Simulation summary

[DFT-r2SCAN] Hf2PSe2 (#166): ħω_p = 3.8 eV, r.m.s. band velocity at the Fermi level = 0.71 ×10⁶ m/s, spin-summed density of states at the Fermi energy = 0.25 per eV per atom, λ_ep = 0.46, transport EPC parameter = 0.66, phonon energy ħω where cumulative λ_tr(ω) reaches λ_tr/2 = 9.9 meV
[DFT-r2SCAN] SrPtSb (P-6m2): plasma frequency along the a axis = 5.5 eV, plasma energy along the c axis = 2.9 eV
[DFT-r2SCAN] Pd3Te2 (#63): plasma frequency along the a axis = 5.3 eV, plasma energy ħω_p in the b direction = 3.5 eV, plasma energy along the c axis = 5.5 eV
[DFT-r2SCAN] HfRh3Zn2 (#164): plasma frequency along the a axis = 4.3 eV, plasma energy along the c axis = 3.5 eV
[PBEsol + SOC] InBi (P4/nmm): ħω_p = 1.8 eV, r.m.s. band velocity at the Fermi level = 0.50 ×10⁶ m/s, ω_log = 5.3 meV, Allen–Dynes root-mean-square phonon frequency ω_2 = 7.2 meV, λ⟨ω²⟩ = 12 meV², λ-weighted median phonon energy = 5.2 meV
[PBEsol + SOC] ThHg2 (P63/mmc): ħω_p = 2.0 eV, r.m.s. band velocity at the Fermi level = 0.31 ×10⁶ m/s, ω_log = 7.7 meV, Allen–Dynes root-mean-square phonon frequency ω_2 = 9.1 meV, λ⟨ω²⟩ = 23 meV², λ-weighted median phonon energy = 8.0 meV
[DFT-r2SCAN] LaCu2GaSi (#129): ħω_p = 5.1 eV, r.m.s. band velocity at the Fermi level = 0.65 ×10⁶ m/s, spin-summed density of states at the Fermi energy = 0.42 per eV per atom, λ_ep = 0.41, transport EPC parameter = 0.42, phonon energy ħω where cumulative λ_tr(ω) reaches λ_tr/2 = 14 meV
[DFT-r2SCAN] Ag3O (#162): ħω_p = 1.8 eV, r.m.s. band velocity at the Fermi level = 0.35 ×10⁶ m/s, ω_log = 16 meV, Allen–Dynes root-mean-square phonon frequency ω_2 = 25 meV, λ⟨ω²⟩ = 88 meV², λ-weighted median phonon energy = 14 meV
[PBEsol + SOC] Sc3As2Te (#194): ħω_p = 3.0 eV, r.m.s. band velocity at the Fermi level = 0.50 ×10⁶ m/s, ω_log = 22 meV, Allen–Dynes root-mean-square phonon frequency ω_2 = 25 meV, λ⟨ω²⟩ = 83 meV², λ-weighted median phonon energy = 26 meV
[DFT-r2SCAN] Pd2In (#62): ħω_p = 5.3 eV, r.m.s. band velocity at the Fermi level = 0.66 ×10⁶ m/s, spin-summed density of states at the Fermi energy = 0.41 per eV per atom, λ_ep = 0.27, transport EPC parameter = 0.27, phonon energy ħω where cumulative λ_tr(ω) reaches λ_tr/2 = 12 meV
[PBEsol + SOC] Zr4InSnC2 (#187): plasma frequency along the a axis = 4.1 eV, plasma energy along the c axis = 2.6 eV
[PBEsol + SOC] LaAgSb2 (#129): ħω_p = 4.0 eV, r.m.s. band velocity at the Fermi level = 0.68 ×10⁶ m/s, spin-summed density of states at the Fermi energy = 0.34 per eV per atom, transport EPC parameter = 0.47, phonon energy ħω where cumulative λ_tr(ω) reaches λ_tr/2 = 12 meV, phonon energy at which the cumulative resistivity at 77 K reaches 50% of its total = 11 meV; vs expt.: plasma energy = 5.01 eV (single crystal, in the basal plane, 295 K, reflectivity)
[DFT-r2SCAN] Hf3Rh2In3 (#189): ħω_p = 3.7 eV, r.m.s. band velocity at the Fermi level = 0.50 ×10⁶ m/s, spin-summed density of states at the Fermi energy = 0.41 per eV per atom, λ_ep = 0.32, transport EPC parameter = 0.35, phonon energy ħω where cumulative λ_tr(ω) reaches λ_tr/2 = 12 meV
[DFT-r2SCAN] HfZr5 (#191): plasma frequency along the a axis = 3.8 eV, plasma energy along the c axis = 3.9 eV
[DFT-r2SCAN] Sc3Sb2Te (#194): plasma frequency along the a axis = 3.3 eV, plasma energy along the c axis = 1.1 eV
[DFT-r2SCAN] Hf2RhAu3 (#99): plasma frequency along the a axis = 3.9 eV, plasma energy along the c axis = 1.9 eV
[DFT-r2SCAN] In3SbTe2 (Immm): plasma frequency along the a axis = 5.7 eV, plasma energy ħω_p in the b direction = 6.1 eV, plasma energy along the c axis = 5.3 eV
[DFT-r2SCAN] NiCu3 (#139): ħω_p = 6.2 eV, r.m.s. band velocity at the Fermi level = 0.63 ×10⁶ m/s, ω_log = 20 meV, Allen–Dynes root-mean-square phonon frequency ω_2 = 23 meV, λ⟨ω²⟩ = 43 meV², λ-weighted median phonon energy = 22 meV
[DFT-r2SCAN] La6Ni6P17 (#217): ħω_p = 1.6 eV, r.m.s. band velocity at the Fermi level = 0.29 ×10⁶ m/s, spin-summed density of states at the Fermi energy = 0.22 per eV per atom, λ_ep = 0.21, transport EPC parameter = 0.21, phonon energy ħω where cumulative λ_tr(ω) reaches λ_tr/2 = 16 meV
[DFT-r2SCAN] L12 NbZn3: ħω_p = 4.6 eV, r.m.s. band velocity at the Fermi level = 0.61 ×10⁶ m/s, ω_log = 19 meV, Allen–Dynes root-mean-square phonon frequency ω_2 = 21 meV, λ⟨ω²⟩ = 82 meV², λ-weighted median phonon energy = 19 meV
[DFT-r2SCAN] CaAg2 (#74): ħω_p = 5.3 eV, r.m.s. band velocity at the Fermi level = 0.84 ×10⁶ m/s, spin-summed density of states at the Fermi energy = 0.34 per eV per atom, λ_ep = 0.19, transport EPC parameter = 0.18, phonon energy ħω where cumulative λ_tr(ω) reaches λ_tr/2 = 9.7 meV
[DFT-r2SCAN] La3Se4 (#220): ħω_p = 2.0 eV, r.m.s. band velocity at the Fermi level = 0.19 ×10⁶ m/s, spin-summed density of states at the Fermi energy = 1.18 per eV per atom, λ_ep = 1.56, transport EPC parameter = 1.49, phonon energy ħω where cumulative λ_tr(ω) reaches λ_tr/2 = 9.2 meV; vs expt.: electron–phonon coupling constant = 0.87 (by McMillan's formula, Tc and heat capacity)
[DFT-r2SCAN] Co2Al2Ge (#164): ħω_p = 4.8 eV, r.m.s. band velocity at the Fermi level = 0.45 ×10⁶ m/s, spin-summed density of states at the Fermi energy = 0.57 per eV per atom, λ_ep = 0.22, transport EPC parameter = 0.24, phonon energy ħω where cumulative λ_tr(ω) reaches λ_tr/2 = 24 meV
[DFT-r2SCAN] Ti3Mo3Ge2Si (P-62m): ħω_p = 3.1 eV, r.m.s. band velocity at the Fermi level = 0.26 ×10⁶ m/s, spin-summed density of states at the Fermi energy = 0.84 per eV per atom, λ_ep = 1.10, transport EPC parameter = 1.04, phonon energy ħω where cumulative λ_tr(ω) reaches λ_tr/2 = 20 meV